First-principles data

inverse perovskite Ba₃PbO
functional: DFT (PBE)
ρ: 6.28 g cm⁻³
formation energy ΔEcp relative to the most competing phases: -45 meV atom⁻¹
E_coh per atom: 3.73 eV atom⁻¹
DOS at the Fermi level: 0.04 per eV per atom

ZrFe₄P₁₂ (space group Im3̄)
functional: DFT (r2SCAN)
ρ: 4.95 g cm⁻³
formation energy ΔEcp relative to the most competing phases: 68 meV atom⁻¹
E_coh per atom: 4.28 eV atom⁻¹
DOS at the Fermi level: 0.07 per eV per atom

Si₉P₄H₁₈ (space group R3)
functional: DFT (r2SCAN)
volume: 32.0 Å^3/atom

LiCdRe₃N₆ (space group R3)
functional: DFT (PBE)
calculated direct band gap: 0.49 eV

Rb₂Ni₅Se₅ (space group Immm)
functional: DFT (r2SCAN)
remark: the magnetic order is undecided
largest local moment: 0.95 Bohr magnetons
Js: 0.25 T
magnitude of the spin polarization at the Fermi level: 39 %
magnetic energy difference ΔE = E_other − EFM (lowest-energy other order): 2 meV per magnetic atom

K₂TeO₄ (space group I4/mmm)
functional: r²SCAN+rVV10
volume: 14.7 Å^3/atom
observed: K2TeO4 (Pnma): volume = 18.52 Å³/atom (diffraction)

K2S (space group Fm-3m)
functional: DFT (r2SCAN)
clamped-ion permittivity ε∞ computed with the r2SCAN functional: 2.92

MgCdSe2 (space group Cmmm)
functional: hybrid DFT (HSE06)
calculated energy gap: 2.58 eV

Mn₄PbSb₃ (space group P6̄m2)
functional: r²SCAN with spin-orbit coupling, self-consistent
MCA constant K from self-consistent r2SCAN calculations: 2.13 MJ/m³
magnetocrystalline anisotropy energy per magnetic site in r2SCAN with self-consistent spin-orbit coupling: 0.587 meV

TlCl₂ (space group I4̄2m)
functional: r²SCAN+rVV10
magnetization M: 0.00 Bohr magnetons per atom

RbInSe₂ (space group I4̄2d)
functional: r²SCAN+rVV10
ρ: 4.51 g cm⁻³
formation energy ΔEcp relative to the most competing phases: 48 meV atom⁻¹
E_coh per atom: 3.29 eV atom⁻¹

Cr3Ir (space group Pm-3n)
functional: DFT (PBE)
K0: 218 GPa

NaBF₄ (space group F4̄3m)
functional: DFT (PBE)
ρ: 1.24 g cm⁻³
E_coh per atom: 4.92 eV atom⁻¹
observed: NaBF4 (phase not stated): density = 2.47 g/cm³ (298 K, orthorhombic crystals)

NaMnF₄ (space group P2₁/c)
functional: hybrid DFT (HSE06)
redshift of the HSE06 gap Eg upon FM alignment of the moments: 0.06 eV
FM-state bandgap (HSE06): 3.86 eV

LaSe₂ (space group P2₁/c)
functional: a Pourbaix diagram (r²SCAN+rVV10, with tabulated energies of ions and oxides)
peak proportion of atoms other than oxygen and hydrogen passing into solution or the gas phase in the −0.7 to 0.7 V window at pH 7: 100 %
volume of oxygen-bearing solid products relative to the original volume at the maximum Pourbaix decomposition energy (pH 7, −0.7 to 0.7 V): 0.0
maximum Pourbaix decomposition energy at pH 7 from −0.7 to 0.7 V: 1.13 eV atom⁻¹

Fe2O3·2H2O (space group C2)
functional: DFT (PBE)
magnetization M: 0.00 Bohr magnetons per atom

MgGe₂F₆ (space group P2₁/c)
functional: DFT (r2SCAN)
magnetization M: 0.00 Bohr magnetons per atom

BiGaO₃ (space group R3c)
functional: HSE06+D3
calculated energy gap: 4.34 eV

simple hexagonal Sn
functional: DFT (r2SCAN)
ρ: 7.16 g cm⁻³
E_coh per atom: 3.13 eV atom⁻¹
DOS at the Fermi level: 0.47 per eV per atom
observed: Sn (I41/amd): cohesive energy = 3.13 eV per atom; Sn (white tin (β, body-centred tetragonal), I41/amd): density = 7.3 g/cm³

MgCoB₂O₅ (space group P1̄)
functional: r²SCAN+U
formation enthalpy: -2.50 eV atom⁻¹

GdTeS (space group Cmce)
functional: DFT (PBE)
formation enthalpy: -1.54 eV atom⁻¹

Hf₂TaB₂C₂ (space group Immm)
functional: DFT (PBE)
formation enthalpy: -0.33 eV atom⁻¹

BaSrSF₂ (space group P4/nmm)
functional: r²SCAN+rVV10
formation enthalpy: -3.47 eV atom⁻¹

K₂ZrS₃ (space group Cmc2₁)
functional: DFT (PBE)
ρ: 2.47 g cm⁻³
formation energy ΔEcp relative to the most competing phases: -120 meV atom⁻¹
E_coh per atom: 4.36 eV atom⁻¹

RhTe6Cl3 (space group R-3c), gap: HSE06, wavelength: 589, thickness: 500
functional: r²SCAN+rVV10
calculated Kane parameter Ep for the transition across the lowest direct bandgap: 0.63 eV

LiBiO₂ (space group P4/nmm)
functional: r²SCAN+D4
volume: 13.8 Å^3/atom
observed: LiBiO2 (Ibam): volume = 14.51 Å³/atom (diffraction)

Pb₃Br₂ClF₃ (space group Cmme), no spin
functional: DFT (r2SCAN)
shear modulus: 18 GPa
tensile modulus: 47 GPa

ZrFeSi (space group Pnma), no spin
functional: DFT (r2SCAN)
formation enthalpy: -0.63 eV atom⁻¹

half-Heusler TbNiSb
functional: DFT (r2SCAN)
volume: 21.2 Å^3/atom
observed: volume = 21.11 Å³/atom (diffraction)

K2NiBr6 (space group P21/c)
functional: r²SCAN+rVV10
magnetization M: 0.00 Bohr magnetons per atom

Na2NiO2 (space group I4/mmm)
functional: r²SCAN+rVV10
largest local moment: 1.32 Bohr magnetons
Js: 0.00 T
magnetic energy difference ΔE = E_other − EFM (lowest-energy other order): -26 meV per magnetic atom

Ba₃FeS₅ (space group P6̄)
functional: r²SCAN+rVV10
volume: 24.6 Å^3/atom
observed: Ba3FeS5 (Pnma): volume = 27.94 Å³/atom (diffraction)